DFT results

[DFT (PBE)] monoclinic WMo₇ in P2/m, -0.8% (100) biaxial strain: V/N = 16 Å3/atom
[RPBE+SOC] trigonal LaYO₃ in P-3m1, +3.6% (0001) biaxial strain: V/N = 16 Å3/atom
[rev-vdW-DF2] cubic PbI₄ in P-43m: V/N = 43 Å3/atom
[PET-OMAD-S (machine-learned potential)] monoclinic Cd₆MgSeTe₆ in Cm: V/N = 33 Å3/atom
[r2SCAN meta-GGA] orthorhombic AuSn₈Sb in C222: V/N = 28 Å3/atom
[DFT (PBE)] tetragonal BaTiGe in P4/nmm, -0.8% (001) biaxial strain: V/N = 32 Å3/atom
[RPBE] monoclinic HfTi₂N₃ in C2/m, C2/m-ordered: V/N = 11 Å3/atom
[DFT (PBEsol)] Pt2Ge in P63/mmc, at 6 GPa: V/N = 15 Å3/atom
[DFT (PBE)] tetragonal Sr₂ZrNbO₆ in P4/mmm: V/N = 14 Å3/atom
[DFT (PBE)] monoclinic Pt₄GeSi₃ in Pm, +0.5% uniaxial strain parallel to [010]: V/N = 16 Å3/atom
[DFT (PBE)] HfTaNb2Si4 in Pmmm: V/N = 16 Å3/atom
[SevenNet-l3i5 (machine-learned potential)] tetragonal BaSrOSe in P4/mmm: V/N = 28 Å3/atom
[r2SCAN+rVV10] monoclinic B₂NSb in C2/m (remark: doubtful: the cells may differ in a second way, such as a distortion that only some of them made, so their differences needn't come from the stated change): V/N = 13 Å3/atom
[DFT (PBEsol)] CrNbAs2Cl2 in P2/m: V/N = 19 Å3/atom
[SevenNet-l3i5+D3(BJ) (machine-learned potential)] Al4As3Sb in P3m1: V/N = 24 Å3/atom
[DFT (PBE)] 4H-Ge: V/N = 24 Å3/atom [expt.: Ge (Fd-3m): volume 22.64 Å³/atom (298 K, diffraction)]
[GFN1-xTB (tight binding)] trigonal Zr₂SSe₃ in P3m1 (remark: doubtful: it relaxed to a cell whose proportions differ from the given one's by over 8%): V/N = 24 Å3/atom
[r2SCAN meta-GGA] monoclinic VCuCl₂F in C2/m, at 6 gigapascals: V/N = 16 Å3/atom
[DFT (PBE)] trigonal Co₂NBr in P3m1 (remark: doubtful): V/N = 15 Å3/atom
[PET-OMat-S (machine-learned potential)] trigonal GaAlNSb in P3m1: V/N = 18 Å3/atom
[DFT (PBEsol)] rhombohedral KNbO₃: V/N = 13 Å3/atom [expt.: KNbO3 (P4mm): volume 12.98 Å³/atom (diffraction)]
[MACE-MPA-0+D3(BJ) (machine-learned potential)] spinel MgGa₂O₄: V/N = 11 Å3/atom
[DFT (PBE)] tetragonal ScTiN₂ in P4/mmm, P4/mmm-type order, 67% pairs of dissimilar atoms: V/N = 10 Å3/atom
[GFN1-xTB (tight binding)] trigonal AlB₃N₃P in P3m1: V/N = 9 Å3/atom
[PET-OMAD-S (machine-learned potential)] tetragonal CuIn₅Se₈ in P-42m, +1% (001) biaxial strain: V/N = 27 Å3/atom
[MACE-MPA-0+D3(BJ) (machine-learned potential)] monoclinic In₂SeS in Pm, -2% uniaxial strain parallel to [100]: V/N = 28 Å3/atom
[PBE+U] monoclinic RbMn₃As₅O₁₉ in Cm: V/N = 15 Å3/atom
[DFT (PBEsol)] tetragonal BiMnO₃ in P4mm, at 6 gigapascals: V/N = 11 Å3/atom
[PET-MAD-S 1.6+D3(BJ) (machine-learned potential)] monoclinic TaVSe₅ in Pm, at 1.5 gigapascals: V/N = 25 Å3/atom
[PET-OMat-S+D3(BJ) (machine-learned potential)] tetragonal In₂GaPAs₂ in I-4m2: V/N = 26 Å3/atom
[PET-OMat-S (machine-learned potential)] D022 TaAl3 in I4/mmm, +2% uniaxial strain along [001]: V/N = 16 Å3/atom [expt.: unstrained TaAl3 (I4/mmm): volume 15.75 Å³/atom (293 K, diffraction)]
[PBEsol+D3(BJ)] B2 MgAg in Pm-3m: V/N = 17 Å3/atom [expt.: volume 18.16 Å³/atom (diffraction)]